DFT results

Crystal; Space group; System; Theory; Remark; Result; measured
GeS; P63mc, No. 186; two-dimensional crystal, 2L; HSE06; -; calculated direct band gap 2.408 eV; bulk GeS (Pnma): smallest direct gap 1.6 eV (single crystal, room-temperature absorption)
NbNi2Sn; -; (110) film, about 11 Å thick, with Ge for the outermost Sn; HSE06; -; vacuum work function 4.7 eV; -
SrMgSe2; R-3m, No. 166; La substituting for Sr, sublattice concentration 1/7; PBEsol; doubtful; "total spin magnetic moment of the cell 0.331 μB; largest local magnetic moment (spin contribution) 0.064 μB"; -
YZr3C2S2(11-20) slab; P3m1, No. 156; thickness t = 6.9 Å; PBEsol; -; surface energy σ 2.2 J/m²; -